Computed values

Task: estimate the PBEsol result for Fe2PdAl2B2 (Cmmm) (-0.8% biaxial strain in the (001) plane).
Answer: total magnetic moment per atom 0.29 μ_B/atom

Task: estimate the PBEsol+SOC result for VNi6Ge6 (P6/mmm).
Answer: total magnetic moment per atom 0.15 μ_B/atom

Task: estimate the HSE06 result for MnGe (manganese germanide) (P2_13) (-2% biaxial strain in the (111) plane).
Answer: total magnetic moment per atom 1.30 μ_B/atom
Experimentally, unstrained MnGe (B20, P213) has a saturation moment per atom of 0.95 μB (in a saturating field, 5 K, approximate; field-induced technical saturation above about 13 T, helimagnet, magnetization curves).

Task: estimate the PBEsol+SOC result for PuSb (plutonium antimonide) (P4/mmm).
Answer: total magnetic moment per atom 2.69 μ_B/atom
In the lab, PuSb (Fm-3m) shows a saturation moment per atom of 0.335 μB (magnetization along the easy [100] axis).

Task: estimate the r2SCAN result for NbCr3C4 (niobium chromium carbide) (Pm-3m) (-3% biaxial strain in the (001) plane).
Answer: total magnetic moment per atom 0.78 μ_B/atom

Q: What does WC give for the Nb-V-Mn compound Nb2VMn3 (P6_3/mmc) (spins 120° order) (remark: doubtful)?
A: The total magnetic moment per atom is 0.00 μ_B/atom.

Task: estimate the r2SCAN result for the Co-Pt-Ni compound Co2Pt2Ni3 (C2/m) (+2.4% uniaxial strain along [010], other dimensions held).
Answer: total magnetic moment per atom 1.01 μ_B/atom

Q: What does PBEsol give for Mn6SiGeC2 (I-42m) (+3% biaxial strain in the (001) plane) (remark: doubtful)?
A: The total magnetic moment per atom is 0.19 μ_B/atom.

Q: What does HSE06 give for the Fe-Co-Mn compound Fe2CoMn3 (P2/m) (at 8 GPa)?
A: The total magnetic moment per atom is 0.00 μ_B/atom.

Q: What does mTASK give for Rb2LiCrH6 (P-3m1)?
A: The total magnetic moment per atom is 0.30 μ_B/atom.

Task: estimate the r2SCAN result for CrMoN2 (chromium molybdenum nitride) (P4/mmm) (at 9 GPa) (remark: doubtful).
Answer: total magnetic moment per atom 0.34 μ_B/atom

Q: What does LDA give for VHf3S4Te4 (P3m1) (+3.6% shear strain between [11-20] and [0001])?
A: The total magnetic moment per atom is 0.07 μ_B/atom.

Q: What does LDA give for ZrCrSi4C6 (Pmm2)?
A: The total magnetic moment per atom is 0.07 μ_B/atom.

Q: What does PBEsol give for ordered Hf0.5Zr0.5Fe2 (F-43m)?
A: The total magnetic moment per atom is 0.98 μ_B/atom.

Q: What does PBEsol give for Fe6Al2O (iron aluminum oxide) (Fm-3m) (spins 120° order)?
A: The total magnetic moment per atom is 0.00 μ_B/atom.

Task: estimate the PBEsol+SOC result for CrB2 (chromium boride) (Cmmm) (spins up-down-up-down).
Answer: total magnetic moment per atom 0.00 μ_B/atom

Q: What does PBEsol give for the Mn-Ir-Al compound MnIr3Al2 (P-3m1) (at 5 GPa)?
A: The total magnetic moment per atom is 0.67 μ_B/atom.

Q: What does HSE06 give for the Ti-Mn-Ir-Ru compound TiMnIrRu (P4/nmm)?
A: The total magnetic moment per atom is 1.07 μ_B/atom.

Task: estimate the PBEsol+D3(BJ) result for CuAs2O6 (P-1) (-2.4% uniaxial strain along [010]).
Answer: total magnetic moment per atom 0.11 μ_B/atom

Task: estimate the PBEsol+SOC result for Co5Ni3 (Cmmm).
Answer: total magnetic moment per atom 1.27 μ_B/atom

Task: estimate the r2SCAN result for the Ta-Ni compound TaNi4 (R-3m).
Answer: total magnetic moment per atom 0.48 μ_B/atom

Q: What does LDA give for the Fe-Al compound FeAl5 (P-62m) (spins ferromagnetic)?
A: The total magnetic moment per atom is 0.00 μ_B/atom.

Task: estimate the rVV10 result for HfZrVS6 (hafnium zirconium vanadium sulfide) (Cm) (spins alternating (110) planes).
Answer: total magnetic moment per atom 0.00 μ_B/atom

Task: estimate the rev-vdW-DF2 result for the Hf-Ni-Zn compound HfNi6Zn (P-6m2).
Answer: total magnetic moment per atom 0.05 μ_B/atom